intermetallic MgZrBi [P4/nmm], (001) surface plane
functional: the study of adsorption in HSE06 (starting from r2SCAN's structures)
energy of adsorption of CO from the Heyd–Scuseria–Ernzerhof (HSE06) functional: -0.454 eV

hexagonal dinickel silicide
functional: r2SCAN
crystal elongation from the Wulff construction: 1.01
flatness of the crystal's equilibrium form: 1
fraction of the Wulff shape covered by the predominant {hkl} family: 38 %
area-averaged γ of the equilibrium crystal shape (ECS): 1.93 J/m²
formation energy E_f of 5 nm NPs: -0.318 eV/atom
sphericity Ψ of the equilibrium particle shape: 0.96

intermetallic MnIr₂ [Cm]
functional: r2SCAN, from the Fermi surface
average Drude plasma frequency: 3.51 eV

silver cadmium indium selenide (AgCd₂InSe₄) [I4̄2m], neutral Cd monovacancy (V_Cd)
functional: r2SCAN+rVV10
change in total cell magnetization due to one vacancy: 0.00 μ_B

double perovskite Sr₂InTaO₆
functional: HSE06
calculated minimum direct band gap: 6.01 eV
measured: band gap 3.84 eV (powder, diffuse reflectance)

erbium copper phosphide (Er₄Cu₅P₇) [I4̄2m], (102) surface plane
functional: r2SCAN
E_surf: 1.00 J/m²

barium yttrium palladium boride (BaYPd₈B₂) [P6/mmm], (112̄2) surface plane
functional: r2SCAN
E_surf: 1.38 J/m²

ZnIn2SnP4 [I-42m]
functional: HSE06+D3
magnetic moment: 0.00 μB per atom

potassium zinc fluoride (KZn₂F₆) [P3̄1m]
functional: r2SCAN
E_f: -2.42 eV/atom

calcium zinc oxide (Ca₄ZnO₅) [R3̄m]
functional: a hybrid's calculation of manganese's light (HSE06 ΔSCF on r2SCAN+U's structure, scaled to measurement)
Mn²⁺ photoluminescence (PL) energy: 1.687 eV

strontium niobium oxide (Sr₃Nb₂O₈) [R3̄m]
functional: HSEsol
calculated minimum direct band gap: 5.84 eV
crystal density: 4.83 g/cm^3
energy relative to competing phases: 83 meV per atom

cesium yttrium cadmium selenide (CsYCdSe₃) [Cmcm]
functional: HSE06
calculated E_gap: 3.10 eV
measured: optical gap 2.54 eV (for light along the 11.1 Å axis, at an unstated temperature, by optical absorption, on a single crystal)

schafarzikite-type MgSb₂O₄
functional: the study of doping limits (r2SCAN, against HSE06's band edges)
n-type Fermi-level pinning position below the conduction band edge: 0.02 eV
p-type doping limit relative to the valence band maximum: 0.97 eV

CrB-type YGe, (010) surface plane
functional: RPBE
nitrogen adsorption energy calculated with the RPBE functional: -0.28 eV

zircon-type ScPO4 [I41/amd]
functional: HSE06
calculated E_gap: 6.70 eV
measured: band gap 7.2 eV

Sc₃Sb₂Te [P3̄m1]
functional: r2SCAN
E_f: -1.21 eV/atom

Tl3AgTe2 [P21/c]
functional: r2SCAN+rVV10
crystal density: 8.84 g/cm^3
energy relative to competing phases: -1 meV per atom
E_coh per atom: 2.83 eV/atom

intermetallic GdMgGa [P6̄2m], (112̄0) surface plane
functional: r2SCAN
E_surf: 1.19 J/m²

titanium vanadium selenide (TiVSe₄) [P2/m]
functional: r2SCAN+rVV10
magnetic moment: 0.20 μB per atom

ErPt5 [P6/mmm], (21-31) surface
functional: r2SCAN
work function Φ: 4.98 eV

NiGeP [P2₁/c]
functional: r2SCAN
shear modulus μ: 77 GPa
elastic modulus (E): 194 GPa

YB₄ (yttrium tetraboride) [P4/mbm], (111) surface plane
functional: r2SCAN+rVV10
work function Φ: 3.21 eV
measured: YB4 (phase not stated): work function 3.45 eV (1890 K, effective work function, approximate, thermionic emission)

intermetallic DyPdSn [Pnma], (210) surface plane
functional: r2SCAN
work function Φ: 3.64 eV

GdIr3B2 [P6/mmm], (30-31) surface
functional: r2SCAN
work function Φ: 4.28 eV